Computed values

## wolframite-type GaTaO<sub>4</sub> in P2/c
r2SCAN+D3(BJ) results
remark: doubtful
hole effective mass (harmonic mean over directions): 2.114 m0

## PdSe2 in Pa-3, at 4 GPa
PBEsol results
remark: without LO-TO splitting
highest optical phonon frequency at Γ: 208 cm^-1
observed: PdSe2 (orthorhombic puckered pentagonal layered, Pbca) at ambient pressure: highest zone-centre phonon = 271.5 cm⁻¹ (300 K, Raman)